Calculated properties

| formula | symmetry | theory | result | expt. |
|---|---|---|---|---|
| Na$_{3}$Fe$_{2}$O$_{5}$ | #1 | r²SCAN+U | enthalpy of formation -1.67 eV per atom | - |
| CaZr(BO$_{3}$)$_{2}$ | #167 | DFT-r2SCAN | V/N 11.4 A^3/atom | - |
| Li2MnSiO4 | Cmc21 | DFT-PBE | V/N 10.8 A^3/atom | Li2MnSiO4 (Pmn21): volume 10.52 Å³/atom (295 K, diffraction) |
| MnCoSb$_{2}$ | #164 | DFT-PBE | V/N 18.8 A^3/atom | - |
| CrO | #131 | a test of r²SCAN+U's magnetic order (no splitting calculated) | mean AM spin splitting at the HSE06 level 0.000 eV | - |
| L12 YPt$_{3}$ | - | DFT-r2SCAN | volumetric mass density 16.28 g cm⁻³; decomposition energy ΔE$_{d}$ (compound minus competing phases) -61 meV/atom; E$_{coh}$ per atom 6.35 eV per atom; DOS(E$_{F}$) 0.72 per eV per atom | - |
| CsCoI3 | P63/mmc | DFT-PBE | volumetric mass density 4.75 g cm⁻³; decomposition energy ΔE$_{d}$ (compound minus competing phases) 75 meV/atom; E$_{coh}$ per atom 2.57 eV per atom | - |
| Ba$_{2}$PbHfO$_{6}$ | #127 | DFT-HSE06 | magnetization M 0.00 Bohr magnetons per atom | - |